According to PBEsol+Gutzwiller, Ti3SiC2 MAX phase has a mass enhancement by the Gutzwiller approximation of 1.06 and a root-mean-square local moment along one axis by the Gutzwiller approximation, on the most magnetic site of 1.53 μB.
At the r2SCAN level, Cu2Al in P-62m shows a volume of 12.5 Å³ per atom.
At the r2SCAN+rVV10 level, Mg2SbN in P6_3/mmc shows a formation energy of -0.70 eV per atom.
According to r2SCAN, ThAl3C in Cmcm has a volume of 17.6 Å³ per atom.
At the r2SCAN level, Na3Sc(BO3)2 in P21/c (remark: without LO-TO splitting) shows a highest zone-center phonon frequency of 1391 cm⁻¹.
At the PBEsol level, Pt2ZnGe3 in Pn-3m shows a net magnetic moment of 0.00 μB per atom.
At the r2SCAN+rVV10, from the Fermi surface level, LaAgBi2 in P4/nmm shows a mean plasma frequency of 4.46 eV.
At the r2SCAN level, MgTiN2 in Pmmn shows a calculated band gap of 0.92 eV.
At the HSE06 level, ReTc5Sn2As12 in P-42m shows a calculated band gap of 0.91 eV.
According to r2SCAN, cementite-type Pd3P has a net magnetic moment of 0.00 μB per atom.
According to HSE06, Sr3Zn3Sb4 in I-43d has a calculated band gap of 0.87 eV.
At the Boltzmann equation in PET-MAD, on a structure that the potential relaxed and DFT didn't level, CaAl2ThO6 in P21/m (temperature: 300) shows a share of the lattice thermal conductivity that is tunnelling between modes at 300 K by the Boltzmann equation in a learned potential of 16 %, a share of the heat-carrying phonons' scattering that is by four-phonon collisions at 300 K by the Boltzmann equation in a learned potential of 6 % and a free path beyond which half of the heat is carried at 300 K by the Boltzmann equation in a learned potential of 3.3 nm.
At the r2SCAN level, Tl2CdAs2Te5 in P3m1 shows a formation energy of -0.18 eV per atom.
At the HSE06 level, SrZn2N2 in P-3m1 shows a volume of 13.4 Å³ per atom.
According to HSE06+D3, Cu3Sn4Se2I7 in P3m1 has a volume of 30.5 Å³ per atom.
At the r2SCAN level, SrZn2Si2 in I4/mmm shows a density of 4.80 g/cm³, a cohesive energy of 3.18 eV/atom and a states at Fermi level of 0.155 per eV per atom.
According to HSE06+D3, CuGe2P3 in Imm2 has a net magnetic moment of 0.00 μB per atom.
According to isotropic Eliashberg theory in PBEsol, Ba3Sr in Pm-3m has a superconducting temperature by isotropic Eliashberg theory of 0.3 K.
According to PBEsol, of the electrons alone, at long wavelengths, Pr2ScRhO6 in P21/c has a refractive index of 2.478 and a birefringence of 0.055.
At the r2SCAN level, Tb2ZnTl3 in P3m1 shows a formation energy of -0.35 eV per atom.
At the r2SCAN level, NaNbO2F2 in P2_1/c shows a formation energy of -3.09 eV per atom.
According to r2SCAN, MgScAlO4 in R3m has a static dielectric constant of 12.0.
At the a relaxation time of 10 fs in r2SCAN with spin-orbit coupling level, ScSCl in Pmmn (temperature: 600, doping: 21) shows a peak power factor with electrons at 600 K for 10 fs of 53.8 μW/(cm K²) and a peak power factor with holes at 600 K for 10 fs of 15.7 μW/(cm K²).
In experiments on In2Se3 (R-3m), the volume is 27.85 Å³/atom (diffraction). According to r2SCAN+rVV10, In2Se3 in Cc has a volume of 29.1 Å³ per atom.